{"compound": "Sr2YNbO6", "space_group": "P21/c", "method": "DD-r²SCANH with spin-orbit coupling", "calculated electronic band gap [eV]": 5.88, "observed": "band gap 3.9 eV (powder, diffuse reflectance)"}
{"compound": "Sr3P4", "space_group": "Fdd2, orthorhombic", "system": "temperature: 300", "method": "r²SCAN", "c-axis κ_lat at room temperature from first-principles Boltzmann transport (r²SCAN) [W/m-K]": 2.57}
{"compound": "La3AgSiS7", "space_group": "P6_3, hexagonal", "method": "r²SCAN", "G-modulus [GPa]": 34, "elastic modulus (E) [GPa]": 87}
{"compound": "LiBi3O6", "space_group": "R3, rhombohedral", "method": "r²SCANh", "calculated lowest direct bandgap [eV]": 3.32, "calculated fundamental gap including spin–orbit effects [eV]": 3.07, "D_calc [g/cm³]": 8.57, "formation energy with respect to competing phases [meV per atom]": 54}